First-principles data

PBEsol gives trigonal RaMgPH (P3m1, #156) (biaxially strained by -0.5% in the (0001) plane) a lowest ω_opt(Γ) (< 0 if imaginary) of 124.7 cm-1, an average electronic part of the relative permittivity of 7.936, a n_avg (long-wavelength limit, mean over directions) of 2.817 and a ne − no of -0.076. SevenNet-l3i5 (machine-learned potential) gives monoclinic LaBrClI (Pm, #6) ([100], [010] shear strain component = +1.12%) a strain energy of 0.225 meV/atom and a tangential stress of 0.193 GPa. PET-MAD-S 1.6+D3(BJ) (machine-learned potential) gives monoclinic CsRbH4N2 (Pm, #6) (biaxially strained by +1.5% in the (001) plane) a mean atomic volume of 16.2 Å³/atom. QSGW predicts that monoclinic IO2F (Cc, #9) (biaxially strained by +1% in the (010) plane) has a theoretical bandgap of 5.01 eV. r2SCAN predicts that monoclinic MgPbSn4Se6 (P2/m, #10) ([001], [010] shear strain component = +3.6%) has a lowest ω_opt(Γ) (< 0 if imaginary) of -68.11 cm-1. HSE06 gives tetragonal ZrIr2In (P4/mmm, #123) a theoretical bandgap of 0.00 eV. MACE-MPA-0 (machine-learned potential) predicts that hexagonal WNi2 (P6/mmm, #191) has a compression modulus of 268 GPa. optB88-vdW gives orthorhombic AgAl3 (Pmmm, #47) a density of states N(E) averaged over approximately EF ± 0.2 eV of 0.315 states/eV per atom. PET-MAD-S 1.6 (machine-learned potential) predicts that monoclinic BaNb2O6 (C2/m, #12) (remark: without LO-TO splitting) has an ω_max(Γ) of 841 cm-1. r2SCAN predicts that tetragonal Mg5Au (P4/mmm, #123) has a mean atomic volume of 20.9 Å³/atom. rigid-ion Morse (force field) predicts that tetragonal CaZn3O4 (P-4m2, #115) has a lowest ω_opt(Γ) (< 0 if imaginary) of 71.67 cm-1. PBEsol gives rhombohedral YInSe3 (R3c, #161) a conduction-band effective mass of 0.24 m0. PBEsol predicts that orthorhombic BaYCuS3 (Cmcm, #63) (remark: doubtful) has a static dielectric constant ε0 of 15.1. r2SCAN gives LiNbO3-type ZnSnO3 ((11-20) in-plane biaxial strain of +3%, no out-of-plane cell relaxation) (remark: without LO-TO splitting) an ω_max(Γ) of 642 cm-1. PBEsol gives CaSrZnN2 (I4mm) a compression modulus of 78 GPa. HSE06 gives trigonal Sn2SiGe3 (P3m1, #156) a theoretical bandgap of 0.00 eV. OFR2 predicts that rhombohedral BaTiO3 has a mean atomic volume of 12.7 Å³/atom. Experiment gives it a volume of 12.84 Å³/atom (diffraction). PBEsol predicts that tetragonal LaRu2AsP (I4mm, #107) has an ab-plane ρ × λ of 21.24 10⁻¹⁶ Ω m², an out-of-plane (c-axis) ρλ product of 8.956 10⁻¹⁶ Ω m², a Poisson's ratio (Hill) of 0.254, a polycrystalline longitudinal sound velocity of 4.943 km/s, a polycrystalline transverse sound velocity of 2.837 km/s and a Debye temperature (elastic) of 360.4 K. r2SCAN gives rhombohedral Ba2FeLi (R3m, #160) (remark: not the ground state) a magnetic moment per atom of 0.67 Bohr magnetons per atom. PET-OMAD-S (machine-learned potential) gives tetragonal MgB2C2 (I4/mcm, #140) a mean atomic volume of 9.0 Å³/atom. r2SCAN gives cubic Mn3ZnC (Pm-3m, #221) (biaxially strained by -2.4% in the (110) plane) a magnetic moment per atom of 1.93 Bohr magnetons per atom. Experimentally, unstrained Mn3ZnC (perovskite, Pm-3m) has a saturation moment per atom of 0.6 μB. MS1 predicts that B2 VRu (Pm-3m, #221) has a ΔHf of -0.32 eV/atom. r2SCAN+SOC predicts that FrYSe2 (R-3m) (+0.8% uniaxial strain along [11-20]) has a strain energy of 0.364 meV/atom and a σ (uniaxial, tension positive) of 0.433 GPa. PBEsol gives orthorhombic AuSb (Cmcm, #63) a lattice parameter a of 5.208 Å, a unit-cell parameter b of 7.835 Å, a cell parameter along the c axis of 4.757 Å, a D_calc of 10.91 g/cm³ and an average nearest-neighbour interatomic distance of 2.769 Å. r2SCAN predicts that tetragonal AgCuCdSiTe4 (I-4, #82) (biaxially strained by +1% in the (110) plane) has a mean atomic volume of 30.0 Å³/atom. PBEsol predicts that tetragonal InGeGaTe3 (I4mm, #107) (biaxially strained by +2% in the (100) plane) (remark: doubtful: the average over energy may be far from the value at the Fermi level itself, and can even change the other way) has a density of states N(E) averaged over approximately EF ± 0.2 eV of 0.352 states/eV per atom. AFQMC gives zincblende GaSb (F-43m, #216) a cohesion energy of 3.103 eV/atom. Experiment gives it a cohesive energy of 139 kcal/mol, or 3.01 eV per atom (four-coordinate structure). r2SCAN+SOC gives rhombohedral ZrV2C2 (R-3m, #166) a ΔHf of -0.65 eV/atom. PBEsol predicts that tetragonal Ni2AuCd (P4/mmm, #123) (+0.5% [100] uniaxial strain) has a density of states N(E) averaged over approximately EF ± 0.2 eV of 0.941 states/eV per atom, a ⟨vF⟩ of 2.960 10⁵ m/s, a strain energy of -0.012 meV/atom and a σ (uniaxial, tension positive) of 0.308 GPa. r2SCAN predicts that trigonal ordered Sc0.5Al0.5N (P-3m1, #164) has a ΔHf of -1.76 eV/atom. LDA (VWN) gives cubic PdNiIn2 (Fm-3m, #225) a theoretical bandgap of 0.00 eV. PBEsol predicts that AgY2ScC (P4/mmm) has a compression modulus of 87 GPa.